{"compound": "Fe3Pt4Ni2", "space_group": "C2/m", "system": "(001) surface, 7.6 Å film", "method": "EAM (force field)", "surface formation energy [J m⁻²]": 2.7}
{"compound": "hexagonal PbO", "space_group": "P6_3mc", "system": "2D sheet, 4-layer stack", "method": "HSE", "theoretical Eg (direct) [eV]": 2.682, "hole effective mass (harmonic mean over directions) [m0]": 2.729, "measured": "bulk PbO (P4/nmm): smallest direct gap 2.84 eV (300 K, optical absorption)"}
{"compound": "Au2Cu2Al3InTe8", "space_group": "C2", "method": "GGA-PBEsol", "formation energy from the elements [eV atom⁻¹]": -0.2}
{"compound": "Yb4Rh7As6", "space_group": "Im-3m", "system": "neutral As vacancy, 34-atom cell", "method": "GGA-PBEsol", "largest atomic spin magnetic moment [μB]": 0.221}
{"compound": "pyrite-type GeN2", "space_group": "Pa-3", "system": "Nb substituting for Ge, 1 in 16", "method": "HSE", "remark": "doubtful", "theoretical largest eigenvalue gap in the neighborhood of the Fermi level [eV]": 1.688}
{"compound": "rhombohedral PuO", "space_group": "R-3m", "system": "neutral plutonium vacancy (V_Pu), Pu-rich limit, 28-atom supercell", "method": "GGA-PBEsol", "E_f [eV]": 2.5}
{"compound": "(1 0 0)-oriented triclinic ScSeS surface", "space_group": "P-1", "system": "7.4 Å slab", "method": "GGA-PBEsol", "surface formation energy [J m⁻²]": 0.7}
{"compound": "monoclinic Ga3Co4CaSrB", "space_group": "C2", "method": "MACE-MPA-0 (machine-learned potential)", "formation energy from the elements [eV atom⁻¹]": -0.2}